Computed values

BaFe2O6Ti (#146) was studied in PET-OMat-S (machine-learned potential) (remark: without LO-TO splitting), where its highest Γ-point phonon frequency equals 657 cm^-1. Within PBE+D3(BJ), SiTeZr (#129) (uniaxial strain ∥ [110]: -3%) (remark: without LO-TO splitting) is found to have a highest Γ-point phonon frequency of 343 cm^-1. In the lab, unstrained Co3O4 (Fd-3m) shows a highest zone-centre phonon of 689.6 cm⁻¹ (polycrystal, 295 K, Raman). Within GGA-PBE, Co3O4 (#227) (+3% biaxial strain parallel to (001)) (remark: doubtful; without LO-TO splitting) is found to have a highest Γ-point phonon frequency of 590 cm^-1. When AlAs (zinc blende, F-43m) is measured, the highest zone-centre phonon is 363 cm⁻¹ (Raman). wurtzite AlAs (#186) was studied in GFN1-xTB (tight binding) (remark: without LO-TO splitting), where its highest Γ-point phonon frequency equals 343 cm^-1. Br12HfWZr2 (#166) was studied in PET-MAD-S 1.6 (machine-learned potential) (remark: without LO-TO splitting), where its highest Γ-point phonon frequency equals 263 cm^-1. Within MACE-MPA-0 (machine-learned potential), Ni4GeSi3 (R3) (remark: without LO-TO splitting) is found to have a highest Γ-point phonon frequency of 351 cm^-1. Measurements on Cs2F6Si (Fm-3m) find a highest zone-centre phonon of 723 cm⁻¹ (powder, infrared absorption in Nujol mull). Cs2F6Si (#225) was studied in GGA-PBEsol (remark: without LO-TO splitting), where its highest Γ-point phonon frequency equals 710 cm^-1. Within SevenNet-l3i5 (machine-learned potential), hexagonal Na3Sb (-1.2% biaxial strain parallel to (11-20)) (remark: without LO-TO splitting) is found to have a highest Γ-point phonon frequency of 191 cm^-1. Mo2SSe2Te (P3m1) (+1.6% biaxial strain in the (0001) plane) was studied in PBE+D3(BJ) (remark: without LO-TO splitting), where its highest Γ-point phonon frequency equals 417 cm^-1. Experiment gives unstrained GaP (zinc blende, F-43m) a highest zone-centre phonon of 367 cm⁻¹ (Raman spectroscopy). GaP (ε_biax = -3% in the (001) plane, all other strains zero) was studied in GFN1-xTB (tight binding) (remark: without LO-TO splitting), where its highest Γ-point phonon frequency equals 337 cm^-1. In the lab, GaAs (F-43m) shows a highest zone-centre phonon of 269 cm⁻¹ (far-infrared ellipsometry). GaAs (R-3m) was studied in PBE+D3(BJ) (remark: without LO-TO splitting), where its highest Γ-point phonon frequency equals 278 cm^-1. Within PET-OMAD-S+D3(BJ) (machine-learned potential), BaCaO6Ti2 (#225) (at the lattice parameters of BaSrTi2O6) (remark: without LO-TO splitting) is found to have a highest Γ-point phonon frequency of 803 cm^-1. Mg3O4Zn (#166) (uniaxial strain ∥ [11-20]: +0.5%) was studied in MACE-MPA-0 (machine-learned potential) (remark: without LO-TO splitting), where its highest Γ-point phonon frequency equals 577 cm^-1. Experimentally, MgO3Ti (R-3) has a highest zone-centre phonon of 714 cm⁻¹ (powder, 293 K, Raman spectroscopy). MgO3Ti (#160) was studied in MACE-MPA-0 (machine-learned potential) (remark: without LO-TO splitting), where its highest Γ-point phonon frequency equals 707 cm^-1. Within GGA-PBE, GaInPSb (#25) (remark: without LO-TO splitting) is found to have a highest Γ-point phonon frequency of 288 cm^-1. Within GGA-PBE, a sheet of IIn (uniaxial ΔL/L_0 = +0.5% along the in-plane direction orthogonal to a shortest lattice vector) (remark: without LO-TO splitting) is found to have a highest Γ-point phonon frequency of 101 cm^-1.